DFT results

r2SCAN+rVV10 run on tetragonal TlInSe2 (space group I4/mcm) finished: V/N = 27.9 Å3/atom; vs measured: volume = 27.90 Å³/atom (diffraction)